| formula | space group | case | functional | remark | result | measured |
|---|---|---|---|---|---|---|
| HgAg2SiSe3Te | Cm | - | HSE12s | - | calculated Eg 0.86 eV | - |
| chalcopyrite silver gallium selenide | I-42d | - | PET-OMAD-S (machine-learned potential) | - | V/N 24.3 A^3/atom | volume = 24.26 Å³/atom (diffraction) |
| GaBN2 | P-4m2 | under uniaxial strain of +2% in the [110] direction | B1WC | - | calculated Eg 4.20 eV | - |
| C10H24P2O4 | C2/m | under uniaxial strain of +1% in the [001] direction | rVV10 | doubtful | directionally averaged hole effective mass (harmonic mean) 3.180 m₀ | - |
| Ga4In3AlAs6Sb2 | Pm | using the AlIn3Ga4P6Sb2 cell parameters | HSE06 | - | calculated direct band gap 0.627 eV | - |
| Zn2PbCaO2S2 | P3m1 | - | vdW-DF3-opt2 | - | V/N 18.2 A^3/atom | - |
| Hf5ZrSn2Ge | Amm2 | - | r²SCAN | - | DOS near EF (about ±0.2 eV) 0.334 states/eV per atom | - |
| CuAu-ordered copper indium sulfide | - | (001) plane strained biaxially by -0.8% | PET-OMAD-S (machine-learned potential) | - | E_strain 0.594 meV atom⁻¹; average in-plane stress (tensile positive) -0.570 GPa | - |
| WHf3O8 (tungsten hafnium oxide) | Immm | - | r²SCAN | - | DOS near EF (about ±0.4 eV) 0.502 states/eV per atom | - |
| Ti2TaSn intermetallic | P4_2/mmc | (001) plane strained biaxially by -2% | optB88-vdW | - | calculated Eg 0.00 eV | - |
| BaNiGe2 (barium nickel germanide) | R-3m | - | optB88-vdW | - | DOS near EF (about ±0.2 eV) 0.432 states/eV per atom; mean Fermi speed 5.198 10⁵ m/s | - |
| W2TaSe4Te2 | P3m1 | - | PET-MAD-S 1.6 (machine-learned potential) | doubtful: it includes the strain energy of another functional's geometry | E_form -0.50 eV/atom | - |
| Y3RuSn3Ge2 (yttrium ruthenium tin germanide) | P-62m | under uniaxial strain of -0.75% in the [1-100] direction | PBEsol | - | calculated Eg 0.00 eV | - |
| W2CrMn intermetallic | Fm-3m | - | SOGGA11 | doubtful | VRH shear modulus G 104.3 GPa; E_Hill 275.6 GPa; elastic stiffness constant C11 407.9 GPa; ν_VRH 0.321; aggregate compressional wave velocity VP 5.293 km/s; polycrystalline transverse sound velocity 2.717 km/s | - |
| Al6P2AsSb3 | P3m1 | - | r²SCAN | - | polycrystalline transverse sound velocity 3.228 km/s; elastic-constant Debye temperature TD 364.4 K | - |
| C49 zirconium disilicide | - | under uniaxial strain of +1.5% in the [100] direction | r²SCAN | - | E_strain 2.419 meV atom⁻¹; σ (uniaxial, tension positive) 3.068 GPa | - |
| MoRuCoAl intermetallic | Pmmm | - | BEEF-vdW | - | DOS near EF (about ±0.2 eV) 0.569 states/eV per atom; mean Fermi speed 4.061 10⁵ m/s; spin polarization near the Fermi level 45.05 %; maximum atom-resolved spin moment 1.238 μ_B; magnetocrystalline anisotropy energy (MAE, easy axis positive) 0.076 meV atom⁻¹; volumetric magnetocrystalline anisotropy Kmc (positive for easy axis, negative for easy plane) 0.915 MJ/m³ | - |
| Au4InGaAl2S8 | Amm2 | - | SCAN | - | calculated Eg 0.40 eV | - |
| URhSn5 intermetallic | P4/mmm | - | HSE06 | - | DOS near EF (about ±0.2 eV) 0.553 states/eV per atom; spin polarization near the Fermi level 13.60 %; maximum atom-resolved spin moment 2.439 μ_B | - |
| Cr8Ru intermetallic | I4/mmm | (001) plane strained biaxially by -1.5% | PBEsol | - | V/N 11.2 A^3/atom | - |
| Hf2InN (hafnium indium nitride) | R3m | - | vdW-DF2 | - | E_form -0.86 eV/atom | - |
| GeSi8C3 | P3m1 | - | mBEEF | - | DOS near EF (about ±0.4 eV) 0.136 states/eV per atom | - |
| MgY2HfO6 (magnesium yttrium hafnium oxide) | R-3 | - | r²SCAN | - | volumetric mass density 6.381 g/cm^3; mean NN distance 2.100 Å; a 5.594 Å; c-axis lattice parameter 13.73 Å; mean distance between the yttrium site and the 3 closest atoms 2.214 Å | - |
| μ-Fe7Nb6 | - | - | r²SCAN | - | volumetric mass density 8.362 g/cm^3; mean NN distance 2.573 Å; a 4.916 Å; c-axis lattice parameter 27.00 Å; average Fe-site bond length (first coordination sphere) 2.665 Å | - |
| TiTaIrNi5 intermetallic | Pmm2 | (010) plane strained biaxially by -1.5%, remaining dimensions unchanged | HSE12 | - | E_strain 9.926 meV atom⁻¹; average in-plane stress (tensile positive) -9.163 GPa | - |
| AlCdSbS | R3m | - | TASK | - | directionally averaged hole effective mass (harmonic mean) 0.266 m₀ | - |
| Os2Fe4GaSn | Amm2 | +2.4% biaxial strain in the (010) plane | LAK | - | net magnetization 1.62 Bohr magnetons per atom | - |
| TaCoCu4 intermetallic | F-43m | - | HSE06 | - | V/N 12.3 A^3/atom | - |
| Hg3STe2 | P3m1 | using the Cd3STe2 cell parameters | PBEsol | - | mean NN distance 2.671 Å; mean distance between the mercury site and the 4 closest atoms 2.723 Å | - |
| MnFeAu4Pd3 intermetallic | P-1 | P-1 ordering, 67% unlike pairs | HSE06 | doubtful: it includes the strain energy of another functional's geometry | E − E(Cm ordering) -0.421 meV atom⁻¹ | - |
| Na2HI | P4/mmm | - | MS0 | - | directionally averaged hole effective mass (harmonic mean) 1.483 m₀; median energy of optical excitations 7.387 eV | - |
| Ta2W3TiC6 | P4mm | - | PET-OMat-S (machine-learned potential) | - | elastic stiffness constant C44 133.9 GPa; ν_VRH 0.282; aggregate compressional wave velocity VP 6.367 km/s; polycrystalline transverse sound velocity 3.505 km/s; elastic-constant Debye temperature TD 527.7 K | - |